DFT results

Formula  Space group  Method  Remark  Result  measured
Al2Mn7O10  P1  r2SCAN+U  -  maximum local moment m_max 3.97 μ_B; volume magnetization μ_0M 0.00 T; energy of the lowest non-ferromagnetic order relative to the ferromagnetic state -140 meV per magnetic atom  -
Ba4Mn2Nb2O11  C2/m  r2SCAN+U  -  maximum local moment m_max 3.99 μ_B; volume magnetization μ_0M 0.00 T; energy of the lowest non-ferromagnetic order relative to the ferromagnetic state -23 meV per magnetic atom  -
BeCl4Mn  I-42m  r2SCAN+U  -  maximum local moment m_max 4.39 μ_B; volume magnetization μ_0M 0.00 T; energy of the lowest non-ferromagnetic order relative to the ferromagnetic state -2.5 meV per magnetic atom  -
FeRbS4V  I-4  r²SCAN  -  maximum local moment m_max 3.22 μ_B; volume magnetization μ_0M 0.00 T; energy of the lowest non-ferromagnetic order relative to the ferromagnetic state -9 meV per magnetic atom  -
Fe2MnO6Si  P-1  GGA-PBE  -  maximum local moment m_max 3.61 μ_B; volume magnetization μ_0M 0.00 T; energy of the lowest non-ferromagnetic order relative to the ferromagnetic state -231 meV per magnetic atom  -
Co2CuS3  Cc  r²SCAN  -  maximum local moment m_max 1.97 μ_B; volume magnetization μ_0M 0.01 T; modulus of the electron spin polarization P(E_F) 10 %; energy of the lowest non-ferromagnetic order relative to the ferromagnetic state -178 meV per magnetic atom  -
Co5S4  P-43m  r²SCAN  -  maximum local moment m_max 2.10 μ_B; volume magnetization μ_0M 0.57 T; modulus of the electron spin polarization P(E_F) 98 %  -
Cr4CoAs4  I4/m  GGA-PBEsol  the magnetic order is undecided  maximum local moment m_max 0.33 μ_B; volume magnetization μ_0M 0.07 T; modulus of the electron spin polarization P(E_F) 31 %; energy of the lowest non-ferromagnetic order relative to the ferromagnetic state 1 meV per magnetic atom  -
H2MnNa2O  Cc  HSE06  -  maximum local moment m_max 3.72 μ_B; volume magnetization μ_0M 0.00 T; energy of the lowest non-ferromagnetic order relative to the ferromagnetic state -152 meV per magnetic atom  -
CsFe3O4  I41/amd  r2SCAN+U  -  maximum local moment m_max 3.70 μ_B; volume magnetization μ_0M 0.00 T; energy of the lowest non-ferromagnetic order relative to the ferromagnetic state -158 meV per magnetic atom  -
FeO4RbV  I-4  r²SCAN  -  maximum local moment m_max 3.19 μ_B; volume magnetization μ_0M 0.00 T; energy of the lowest non-ferromagnetic order relative to the ferromagnetic state -9.4 meV per magnetic atom  -
Gd2MnO6  I-42m  GGA-PBE  -  maximum local moment m_max 6.80 μ_B; volume magnetization μ_0M 0.00 T; modulus of the electron spin polarization P(E_F) 0.0 %; energy of the lowest non-ferromagnetic order relative to the ferromagnetic state -12 meV per magnetic atom  -
B2CrFe2  P4/mbm  GGA-PBE  -  maximum local moment m_max 1.47 μ_B; volume magnetization μ_0M 1.02 T; modulus of the electron spin polarization P(E_F) 7 %; energy of the lowest non-ferromagnetic order relative to the ferromagnetic state 3 meV per magnetic atom  -
Cr3CsTe3  P6_3/m  r2SCAN+rVV10  -  maximum local moment m_max 3.44 μ_B; volume magnetization μ_0M 0.00 T  -
AsCeSe  P4/nmm  r²SCAN  -  maximum local moment m_max 0.84 μ_B; modulus of the electron spin polarization P(E_F) 0.0 %  -
K2AgCuF6  C2/m  r²SCAN  -  maximum local moment m_max 1.03 μ_B; volume magnetization μ_0M 0.00 T; energy of the lowest non-ferromagnetic order relative to the ferromagnetic state -65 meV per magnetic atom  -
Ga4Rh7V4  P-43m  r²SCAN  -  maximum local moment m_max 1.48 μ_B; volume magnetization μ_0M 0.00 T; modulus of the electron spin polarization P(E_F) 0.0 %; energy of the lowest non-ferromagnetic order relative to the ferromagnetic state -43 meV per magnetic atom  -
Co-åkermanite (Ca2CoO7Si2)  -  r2SCAN+U  -  maximum local moment m_max 2.50 μ_B; volume magnetization μ_0M 0.00 T; energy of the lowest non-ferromagnetic order relative to the ferromagnetic state -3 meV per magnetic atom  ordered moment = 3.1 μB (for Co, give or take 0.2, at 2 K, by neutron diffraction, on a single crystal)
KO6Os2  P4/mmm  r²SCAN  the magnetic order is undecided  maximum local moment m_max 0.21 μ_B; volume magnetization μ_0M 0.00 T; modulus of the electron spin polarization P(E_F) 0.0 %; energy of the lowest non-ferromagnetic order relative to the ferromagnetic state -3 meV per magnetic atom  -
Cu2GeLi2O5  C2  r²SCAN  -  maximum local moment m_max 0.62 μ_B; volume magnetization μ_0M 0.00 T; energy of the lowest non-ferromagnetic order relative to the ferromagnetic state -3 meV per magnetic atom  -
EuH2Pd  P4/mmm  r²SCAN  -  maximum local moment m_max 6.72 μ_B; volume magnetization μ_0M 1.58 T; modulus of the electron spin polarization P(E_F) 48 %; energy of the lowest non-ferromagnetic order relative to the ferromagnetic state 5 meV per magnetic atom  -
BrOV  R-3  GGA-PBE  -  maximum local moment m_max 1.48 μ_B; volume magnetization μ_0M 0.36 T; energy of the lowest non-ferromagnetic order relative to the ferromagnetic state 26 meV per magnetic atom  -
CoF6Mn2  C2/c  r2SCAN+U  -  maximum local moment m_max 4.23 μ_B; volume magnetization μ_0M 0.00 T; energy of the lowest non-ferromagnetic order relative to the ferromagnetic state -13.6 meV per magnetic atom  -
CsF6MgV  Imma  r2SCAN+U  -  maximum local moment m_max 1.52 μ_B; volume magnetization μ_0M 0.00 T; energy of the lowest non-ferromagnetic order relative to the ferromagnetic state -1 meV per magnetic atom  -
Ba4CuO5  Immm  r²SCAN  -  maximum local moment m_max 0.42 μ_B; volume magnetization μ_0M 0.00 T; energy of the lowest non-ferromagnetic order relative to the ferromagnetic state -54 meV per magnetic atom  -
F6UV  Fm-3m  r2SCANh  -  maximum local moment m_max 2.24 μ_B; volume magnetization μ_0M 0.38 T; energy of the lowest non-ferromagnetic order relative to the ferromagnetic state 2 meV per magnetic atom  -
Mn3Os  Cmcm  r²SCAN  -  maximum local moment m_max 3.51 μ_B; volume magnetization μ_0M 0.76 T; modulus of the electron spin polarization P(E_F) 42 %  -
Cl4Fe2O  C2/m  r2SCAN+rVV10  -  maximum local moment m_max 3.36 μ_B; volume magnetization μ_0M 0.00 T; energy of the lowest non-ferromagnetic order relative to the ferromagnetic state -308 meV per magnetic atom  -
Ce3P5Ti  P6_3/mcm  GGA-PBE  -  maximum local moment m_max 0.40 μ_B; volume magnetization μ_0M 0.10 T; modulus of the electron spin polarization P(E_F) 71 %; energy of the lowest non-ferromagnetic order relative to the ferromagnetic state 8 meV per magnetic atom  -
Nb5Sn2V  P-4m2  GGA-PBE  -  maximum local moment m_max 0.58 μ_B; volume magnetization μ_0M 0.09 T; modulus of the electron spin polarization P(E_F) 20 %; energy of the lowest non-ferromagnetic order relative to the ferromagnetic state 11 meV per magnetic atom  -
Fe3Ge2Mg  P6/mmm  GGA-PBE  -  maximum local moment m_max 1.93 μ_B; volume magnetization μ_0M 0.00 T; modulus of the electron spin polarization P(E_F) 0.0 %; energy of the lowest non-ferromagnetic order relative to the ferromagnetic state -30 meV per magnetic atom  -
CoLi2O4Si  P2_1  r2SCAN+U  -  maximum local moment m_max 2.49 μ_B; volume magnetization μ_0M 0.00 T; energy of the lowest non-ferromagnetic order relative to the ferromagnetic state -2 meV per magnetic atom  -